First-principles data

vdW-DF2 gives CsCeCdSe₃ (Cmcm) an enthalpy of formation of -1.47 eV/atom.
rVV10 gives chromite (FeCr₂O₄) an enthalpy of formation of -1.88 eV/atom. In experiments on it, the formation enthalpy is -2.139 eV/atom (chromite, 298 K).
B3LYP predicts that rock-salt CaS (Fm-3m) has an enthalpy of formation of -2.46 eV/atom. When it is measured, the formation enthalpy is -114.3 kcal/mol, or -2.478 eV/atom (298 K).
PBEsol predicts that half-Heusler TiNiSn has an enthalpy of formation of -0.58 eV/atom.
revPBE+D3 predicts that stibnite Sb₂S₃ (Pnma) has an enthalpy of formation of -0.35 eV/atom. When it is measured, the formation enthalpy is -141.8 kJ/mol (298 K).
MACE-MPA-0 (a learned potential that was trained on PBE), at its own relaxed structure and not DFT's gives β-KBH₄ an enthalpy of formation of -0.39 eV/atom. As measured, KBH4 (Fm-3m) has a formation enthalpy of -227.4 kJ/mol (298 K).
B3LYP predicts that Heusler Cu₂MnIn has an enthalpy of formation of -0.06 eV/atom.
r2SCAN, corrected for spin-orbit coupling predicts that rhombohedral BiI3 (R-3) has an enthalpy of formation of -0.45 eV/atom. Experimentally, it has a formation enthalpy of -150.6 kJ/mol, or -0.3903 eV/atom (298.15 K, quoted from Cubicciotti).
rev-vdW-DF2 predicts that AsI₃ (R-3) (remark: it relaxed far from the starting structure) has an enthalpy of formation of -0.19 eV/atom. As measured, AsI3 (R-3) has a formation enthalpy of -13.6 kcal/mol (298 K).
r2SCAN+rVV10, corrected for spin-orbit coupling predicts that α-Ta2C (P-3m1) has an enthalpy of formation of -0.73 eV/atom. In the lab, it shows a formation enthalpy of -210 kJ/mol, or -0.72 eV/atom (298.15 K).
HSEsol predicts that Ba₃V₄O₁₃ (C2/c) has an enthalpy of formation of -2.86 eV/atom.
vdW-DF3-opt2 gives monoclinic InTaO₄ an enthalpy of formation of -2.54 eV/atom.
r2SCAN+D3 predicts that rocksalt TmAs (Fm-3m) has an enthalpy of formation of -1.81 eV/atom. Measurements on it find a formation enthalpy of -72.8 kcal/mol (NaCl structure).
BLYP predicts that O'3-NaNiO₂ (C2/m) has an enthalpy of formation of -1.24 eV/atom.
HSEsol predicts that antifluorite Li₂Se has an enthalpy of formation of -1.40 eV/atom. In experiments on it, the formation enthalpy is -425.8 kJ/mol (electrochemistry and calorimetry).
revTPSS predicts that AgBiP₂Se₆ (R-3) has an enthalpy of formation of -0.18 eV/atom.
BEEF-vdW, with its ensemble's spread predicts that L12 ScAl3 (Pm-3m) has an enthalpy of formation of -0.46 eV/atom. Experimentally, it has a formation enthalpy of -174 kJ/mol (L12 ordered cubic, 300 K).
SCAN predicts that YAuGe (P6₃mc) has an enthalpy of formation of -1.09 eV/atom.
r2SCANh predicts that beta-UO₃ has an enthalpy of formation of -3.25 eV/atom. In experiments on it, the formation enthalpy is -1220 kJ/mol (β).
r2SCAN+D3 gives orthorhombic CsPbBr₃ (Pnma) an enthalpy of formation of -1.49 eV/atom.
LDA gives CaTaO₂N (Pmc2₁) an enthalpy of formation of -2.76 eV/atom.
BLYP gives lacunar spinel AlV₄S₈ (F-43m) an enthalpy of formation of -1.03 eV/atom.
r2SCAN gives La₃Se₄ (I-43d) an enthalpy of formation of -2.31 eV/atom. As measured, it has a formation enthalpy of -1340 kJ/mol (298 K).
rev-vdW-DF2 gives NaCl-type CeN an enthalpy of formation of -1.62 eV/atom. Experimentally, CeN (Fm-3m) has a formation enthalpy of -340.2 kJ/mol (oxide-melt drop solution calorimetry).